DFT results

At the AM05 level, a neutral Al-on-Ga antisite (site 3 of 4) in Ga4AlAs5 (R3m) (40-atom cell, from the pure elements) (remark: doubtful: it includes the strain energy of another functional's geometry) shows a defect formation enthalpy ΔH_f of -0.12 eV.
At the r2SCAN level, a sheet of VSn2SSe5 shows a near-Fermi-level density of states (DOS, window half-width ≈ 0.4 eV) of 0.318 states/eV per atom.
According to LDA, an atomically thin sheet of Mg₄IBr₇ has an electron affinity (EA) of 2.65 eV.
At the r2SCAN level, ThCr2Si2-type BaRh₂As₂ (I4/mmm, No. 139) shows a lattice constant a of 4.053 Å, a cell parameter along the c axis of 13.03 Å, a volumetric mass density of 7.646 g cm⁻³, a mean nearest-neighbor separation of 2.644 Å and a minimum interatomic distance of 2.447 Å. In the lab, it shows a = 4.053, c = 12.77 Å (tetragonal ThCr2Si2 type, single crystal X-ray diffraction).
According to HSE06, a sheet of BiInSe2Te (R3m) (1 layer) has an ionization potential of 5.67 eV.
According to PBE, ScGaBiAlO6 (R3) has an elastic stiffness constant C33 of 203.7 GPa, an elastic stiffness constant C44 of 63.62 GPa, a largest normal-mode wavenumber at the simulation cell's Brillouin-zone center of 658.6 cm⁻¹, a mixing enthalpy with respect to R3 ScGa₂AlO₆ and R3 ScBi₂AlO₆ of -13.23 meV atom⁻¹, a Poisson's ratio from the Hill-averaged bulk and shear moduli of 0.288 and a longitudinal sound velocity v_l (polycrystalline) of 6.009 km s⁻¹.
According to PBEsol, a boron-on-carbon substitution (B_C) in 211 MAX phase Zr₂AlC (12.5% B-doped) (remark: doubtful: the average over energy may be far from the value at the Fermi level itself, and can even change the other way) has a near-Fermi-level density of states (DOS, window half-width ≈ 0.4 eV) of 0.451 states/eV per atom.
At the SevenNet-l3i5 (machine-learned potential) level, a neutral Se vacancy (4-fold site) in GaTa4Se8 (F-43m) (26-atom cell, from the pure elements) shows a defect formation enthalpy ΔH_f of 2.63 eV.
According to LDA, a chlorine-on-sulfur substitution (Cl_S) (site 1 of 2) in Al₄TeSeS₂ (P3m1, No. 156) (on 1 of 8 sublattice sites) (remark: doubtful: it includes the strain energy of another functional's geometry) has an energy of substitution of 0.73 eV.
According to PET-MAD-S 1.6 (machine-learned potential), the (100) surface of TaNbAsP (Imm2) (5.1 Å film) has a surface energy γ of 2.56 J/m^2.
According to PBEsol, a nitrogen-on-oxygen substitution (N_O) in O'3-NaNiO₂ (C2/m, No. 12) (25% N-doped) has a near-Fermi-level density of states (DOS, window half-width ≈ 0.4 eV) of 0.282 states/eV per atom, a spin polarization near the Fermi level of 82.31 %, a net μ_spin per cell of 1 μ_B and a maximum local spin moment of 0.730 μ_B.
According to LDA, CuAu-ordered Ga₂PAs has a lattice constant a of 3.886 Å and a cell parameter along the c axis of 5.497 Å.
According to r2SCAN, BiSbSeTe₂ (P1, No. 1) has a calculated E_gap (HOMO-LUMO) of 0.184 eV.
According to LDA, an atomically thin sheet of ZrTe₂ (P-3m1, No. 164) (3-layer) has an electron work function of 5.09 eV.
According to HSE06@PBE, Ca₄Bi₂O (I4/mmm, No. 139) has a calculated bandgap of 1.64 eV.
At the PBE level, the Al₃P₂As (010) surface (Imm2, No. 44) (17.8 Å slab) shows a mean nearest-neighbor separation of 2.385 Å, a film thickness t from the outermost nuclear positions of 16.17 Å and a minimum interatomic distance of 2.344 Å.
According to PET-OMat-S (machine-learned potential), VCoSi (F-43m, No. 216) has a longitudinal sound velocity v_l (polycrystalline) of 7.436 km s⁻¹, a transverse acoustic velocity v_T in polycrystalline form of 4.082 km s⁻¹ and a Debye characteristic temperature from elastic data of 572.2 K.
According to PET-OMAD-S (machine-learned potential), the (11-20) surface of CuPt-ordered Ga2AsSb (R3m) (6.4 Å film) has a surface energy γ of 0.54 J/m^2.
According to PBEsol+D3(BJ), the θ-Al₂Cu (100) surface (9.1 Å slab) has an electron work function of 4.14 eV.
According to PBE, the rock salt ScN (001) surface (Fm-3m, No. 225) (6.7 Å slab) has an electron affinity (EA) of 3.39 eV.
According to r2SCAN, Ge substituting for Si in MoSiAs (P4/nmm) (1 in 8) has a lattice constant a of 3.472 Å, a cell parameter along the c axis of 7.712 Å, an average nearest-neighbor distance at the 8-coordinate dopant site of 2.572 Å and a relative variation of the volume per atom of 0.661 %.
At the r2SCAN+SOC level, a neutral zinc vacancy defect (Vac_Zn) in LiRuZn₂ (Fm-3m, No. 225) (32-site supercell) shows a near-Fermi-level density of states (DOS, window half-width ≈ 0.4 eV) of 0.525 states/eV per atom.
According to r2SCAN+D3(BJ)-ATM, the Cu₂AlGaO₄ (11-20) surface (P-3m1, No. 164) (7.4 Å slab) has a calculated E_g^dir of 1.246 eV.
According to LDA, a carbon-on-nitrogen substitution (C_N) (site 3 of 3) in GaSc₅N₆ (P-3m1, No. 164) (16.7% C-doped) has a lattice constant a of 3.127 Å, a cell parameter along the c axis of 15.35 Å, an average nearest-neighbor distance at the 6-coordinate dopant site of 2.230 Å and a relative variation of the volume per atom of 1.960 %.